Simulation summary

- rock-salt LaSe [Fm-3m]: TPSS cell volume per atom 28 Å^3/atom [expt.: volume = 27.82 Å³/atom (diffraction)]
- SnSi₂ [No. 164]: MACE-MPA-0 (machine-learned potential) cell volume per atom 25 Å^3/atom
- CdZn4S5 [I-4m2]: Stillinger-Weber (force field) cell volume per atom 21 Å^3/atom
- CuAu-ordered InGaP₂, biaxial ε∥ = +1%, (001) plane: GFN1-xTB (tight binding) cell volume per atom 24 Å^3/atom
- Pd₁₄Ni₆Bi₇ [No. 148]: DFT-PBE cell volume per atom 17 Å^3/atom
- hcp Mg, biaxial ε∥ = +1%, (0001) plane: DFT-PBEsol cell volume per atom 23 Å^3/atom [expt.: unstrained Mg (P63/mmc): volume = 23.24 Å³/atom (diffraction)]
- CdCoAl₄ [No. 51]: DFT-PBE cell volume per atom 17 Å^3/atom
- NaSbTe2 [R-3m], +2.4% uniaxial strain along [0001]: DFT (LDA) cell volume per atom 30 Å^3/atom
- NiSi [No. 59], uniaxially strained by -3% along [001]: DFT-r2SCAN cell volume per atom 11 Å^3/atom [expt.: unstrained NiSi (Pnma): volume = 12.09 Å³/atom (diffraction)]
- MgCoC [No. 180]: DFT-PBE cell volume per atom 10 Å^3/atom
- MgAl₂SnO₆ [No. 155]: rigid-ion Morse (force field) cell volume per atom 10 Å^3/atom
- Pd₆GeBi [No. 166], biaxial ε∥ = +3%, (0001) plane: DFT-PBE cell volume per atom 17 Å^3/atom